Calculated properties

Within HSEsol, monoclinic Rb2ZrCl4Br2 [C2/m, monoclinic] is found to have a computed direct band gap of 4.502 eV. In experiments on Rb2ZrCl4Br2 (alloy, Fm-3m), the optical gap is 3.78 eV (optical band gap).
Within hybrid DFT (HSE06), the (100) surface of MoNiSi [Pnma] (8.9 Å film) (remark: doubtful: it includes the strain energy of another functional's geometry) is found to have a surface energy γ of 3.06 J/m2.
A neutral H interstitial in CsNaHgS2 [C2/m] (30-atom cell, from the pure elements) was studied in DFT (LDA) (remark: doubtful: it includes the strain energy of another functional's geometry), where its formation enthalpy equals 1.04 eV.
Within DFT (r2SCAN), monoclinic Cd2Zn2S3Se [Cm, monoclinic] is found to have an elastic Debye temperature θD of 257.6 K.
Within DFT-PBEsol, monoclinic SnGe4Si7 [Cm, monoclinic] is found to have an average bond length from Ge to its 4 closest atoms of 2.410 Å.
An indium-for-zinc substitution (site 4 of 5) in trigonal CdZn5Te6 [P3m1, trigonal] (1 in 15) was studied in DFT (r2SCAN), where its a-axis length equals 4.412 Å, its c-axis length equals 21.58 Å, its ⟨dNN⟩ (dopant site, 4-fold coordination) equals 2.905 Å and its change in average atomic volume equals 2.320 %.
Within TM, tetragonal VNiGa [I4mm, tetragonal] is found to have a computed Eg of 0.00 eV.
Within BEEF-vdW, the (110) surface of MgCu2SiS2Se2 [Fmm2] (5.5 Å film) (remark: doubtful: it includes the strain energy of another functional's geometry) is found to have a surface energy γ of 0.47 J/m2.